First-principles data

Within optB88-vdW, a 2D slab of NbSe₂ (remark: without LO-TO splitting) is found to have a highest Γ-point phonon frequency of 283 cm^-1. Within PET-OMat-S (machine-learned potential), cubic LuH₂ (-2% biaxial strain in the (001) plane) (remark: without LO-TO splitting) is found to have a highest Γ-point phonon frequency of 1212 cm^-1. When unstrained LuH2 (Fm-3m) is measured, the highest zone-centre phonon is 1200 cm⁻¹ (powder, Raman spectroscopy). L10 GaTi was studied in PET-MAD-S 1.6 (machine-learned potential) (remark: without LO-TO splitting), where its highest Γ-point phonon frequency equals 269 cm^-1. Within MACE-MPA-0 (machine-learned potential), a 2D slab of WS₂ (+0.75% biaxial strain in its plane) (remark: without LO-TO splitting) is found to have a highest Γ-point phonon frequency of 417 cm^-1. Within DFT-PBEsol, ScAl3O6 (P-3m1) (-2% biaxial strain in the (0001) plane) (remark: without LO-TO splitting) is found to have a highest Γ-point phonon frequency of 800 cm^-1. Al₂GaPAs₂ (P3m1) (+1.5% uniaxial strain along [0001]) was studied in DFT-PBE (remark: without LO-TO splitting), where its highest Γ-point phonon frequency equals 395 cm^-1. A 2D slab of SnS₂ (+3% biaxial strain in its plane) was studied in PBE+D3(BJ) (remark: without LO-TO splitting), where its highest Γ-point phonon frequency equals 338 cm^-1. AlAsO₄ (I-4) was studied in DFT-PBEsol (remark: without LO-TO splitting), where its highest Γ-point phonon frequency equals 949 cm^-1.